DFT results

formula & space group & system & functional & result & expt. \\
\hline
RuCo2Ni3Al6 & I4mm, No. 107 & neutral nickel vacancy (site 2 of 3), supercell of 24 atoms & HSE06 & D(E) averaged from about 0.4 eV below to about 0.4 eV above EF 0.195 states/eV per atom; spin polarisation of the electronic states near the Fermi level 10.63 %; net magnetic moment of the simulation cell (spin only) 5.143 μB; largest local magnetic moment (spin contribution) 1.452 μB & - \\
infinite-layer CaCuO2 & - & cadmium dopant on a copper site, 6.25% Cd doping & PBEsol & D(E) averaged from about 0.4 eV below to about 0.4 eV above EF 0.168 states/eV per atom & - \\
MnAuSe4 & P2/m, No. 10 & bromine dopant on a selenium site (next to 2 Au and 1 Mn), 6.25% Br doping & MS0 & D(E) averaged from about 0.4 eV below to about 0.4 eV above EF 0.227 states/eV per atom; spin polarisation of the electronic states near the Fermi level -46.14 %; net magnetic moment of the simulation cell (spin only) 7.048 μB; largest local magnetic moment (spin contribution) 1.986 μB & - \\
PdPtGe & I-4m2, No. 119 & cobalt dopant on a platinum site, 25% Co doping & WC & D(E) averaged from about 0.4 eV below to about 0.4 eV above EF 0.389 states/eV per atom & - \\
HfTi7N4 & Imm2, No. 44 & neutral nitrogen vacancy (site 2 of 3), supercell of 36 atoms & PBEsol & D(E) averaged from about 0.4 eV below to about 0.4 eV above EF 0.578 states/eV per atom & - \\
D022 NbAl3 & I4/mmm & Bi substituting for Nb, 1 in 9 & OFR2 & D(E) averaged from about 0.4 eV below to about 0.4 eV above EF 0.313 states/eV per atom & - \\
Ir2Pt2Ni3 & C2/m, No. 12 & - & HISS & D(E) averaged from about 0.4 eV below to about 0.4 eV above EF 0.399 states/eV per atom; spin polarisation of the electronic states near the Fermi level 1.49 %; largest local magnetic moment (spin contribution) 1.384 μB & - \\
Nb2WMoSe8 & P3m1 & neutral Se vacancy (site 4 of 8), 36-atom cell & r²SCAN & D(E) averaged from about 0.4 eV below to about 0.4 eV above EF 0.406 states/eV per atom & - \\
TiMoS2Se2 & P3m1 & Br substituting for S (next to 3 Ti), 1 in 8 & rVV10 & D(E) averaged from about 0.4 eV below to about 0.4 eV above EF 0.349 states/eV per atom & - \\
Sc2Rh5CuB2 & P4/mbm, No. 127 & - & rev-vdW-DF2 & D(E) averaged from about 0.4 eV below to about 0.4 eV above EF 0.497 states/eV per atom & - \\
TiRh3 & Pm-3m, No. 221 & ruthenium dopant on a titanium site, 1 out of 8 & WC & D(E) averaged from about 0.4 eV below to about 0.4 eV above EF 0.844 states/eV per atom & - \\
Ru2Co & P-3m1 & - & r²SCAN & D(E) averaged from about 0.4 eV below to about 0.4 eV above EF 1.171 states/eV per atom; spin polarisation of the electronic states near the Fermi level -15.70 %; largest local magnetic moment (spin contribution) 1.981 μB & - \\
Ti3NiAg2Al15 & Cm, No. 8 & - & LDA & D(E) averaged from about 0.4 eV below to about 0.4 eV above EF 0.501 states/eV per atom & - \\
Y3Si4 & Cmcm, No. 63 & - & r²SCAN & D(E) averaged from about 0.4 eV below to about 0.4 eV above EF 0.336 states/eV per atom & - \\
NbCoNiAl & F-43m, No. 216 & - & WC & D(E) averaged from about 0.4 eV below to about 0.4 eV above EF 0.912 states/eV per atom; spin polarisation of the electronic states near the Fermi level -18.00 %; largest local magnetic moment (spin contribution) 0.500 μB & - \\
dimolybdenum carbide & P-31m, No. 162 & - & vdW-DF3-opt1 & D(E) averaged from about 0.4 eV below to about 0.4 eV above EF 0.649 states/eV per atom & - \\
manganese aluminum boride MAB phase & - & - & MS-B86bl & D(E) averaged from about 0.4 eV below to about 0.4 eV above EF 0.431 states/eV per atom; spin polarisation of the electronic states near the Fermi level -1.06 %; largest local magnetic moment (spin contribution) 0.210 μB & ordered moment 0.71 μB (for Mn, 1.6 K, neutron powder diffraction) \\
Zr6PdTe2 & P31m & - & OFR2 & D(E) averaged from about 0.4 eV below to about 0.4 eV above EF 0.705 states/eV per atom & - \\
molybdenum diphosphide & Cmc21, No. 36 & nitrogen dopant on a phosphorus site (5-fold site), 1 out of 24 & HSE06 & D(E) averaged from about 0.4 eV below to about 0.4 eV above EF 0.129 states/eV per atom & - \\
Hf2Ge & I4/mcm, No. 140 & - & HSEsol & D(E) averaged from about 0.4 eV below to about 0.4 eV above EF 0.291 states/eV per atom & - \\
SrCaZn2Si2 & P-3m1 & neutral Ca vacancy, 24-atom cell & r²SCAN & D(E) averaged from about 0.4 eV below to about 0.4 eV above EF 0.370 states/eV per atom & - \\
Ru2Co3 & P3m1, No. 156 & palladium dopant on a cobalt site (site 4 of 6), 16.7% Pd doping & LDA & D(E) averaged from about 0.4 eV below to about 0.4 eV above EF 1.097 states/eV per atom; spin polarisation of the electronic states near the Fermi level -18.08 %; net magnetic moment of the simulation cell (spin only) 7.165 μB; largest local magnetic moment (spin contribution) 1.744 μB & - \\
Y2BiTe & R-3m, No. 166 & selenium dopant on a tellurium site, 1 out of 7 & PBEsol & D(E) averaged from about 0.4 eV below to about 0.4 eV above EF 0.414 states/eV per atom & - \\
Sc4AgCu2Al & R-3m, No. 166 & neutral scandium vacancy (8-fold site), supercell of 32 atoms & r2SCAN+SOC & D(E) averaged from about 0.4 eV below to about 0.4 eV above EF 0.703 states/eV per atom & - \\
Sc2GeTe & P63/mmc & P substituting for Ge, 1 in 8 & r²SCAN & D(E) averaged from about 0.4 eV below to about 0.4 eV above EF 0.259 states/eV per atom & - \\
La3InGe & Fmmm, No. 69 & silicon dopant on an indium site, 1 out of 6 & r²SCAN & D(E) averaged from about 0.4 eV below to about 0.4 eV above EF 0.794 states/eV per atom & - \\
LaNi3Cu2 & P6/mmm, No. 191 & neutral lanthanum vacancy, supercell of 36 atoms & r²SCAN & D(E) averaged from about 0.4 eV below to about 0.4 eV above EF 0.803 states/eV per atom & - \\
CaAl2Si2 & P63/mmc, No. 194 & neutral native aluminum interstitial, supercell of 30 atoms & HSE06 & D(E) averaged from about 0.4 eV below to about 0.4 eV above EF 0.165 states/eV per atom & - \\
CoNiGe4 & Fmmm, No. 69 & silicon dopant on a germanium site, 1 out of 16 & BEEF-vdW & D(E) averaged from about 0.4 eV below to about 0.4 eV above EF 0.389 states/eV per atom & - \\
Fe7InN2 & Fm-3m, No. 225 & - & r²SCAN & D(E) averaged from about 0.4 eV below to about 0.4 eV above EF 0.663 states/eV per atom; spin polarisation of the electronic states near the Fermi level -74.06 %; largest local magnetic moment (spin contribution) 3.172 μB & - \\
LaY2Ga6 & P-31m & - & LDA & D(E) averaged from about 0.4 eV below to about 0.4 eV above EF 0.451 states/eV per atom & - \\
TaCo2 & Fd-3m, No. 227 & arsenic dopant on a cobalt site, 1 out of 16 & MS-PBEl & D(E) averaged from about 0.4 eV below to about 0.4 eV above EF 1.120 states/eV per atom; spin polarisation of the electronic states near the Fermi level -5.96 %; net magnetic moment of the simulation cell (spin only) 1.25 μB; largest local magnetic moment (spin contribution) 0.134 μB & - \\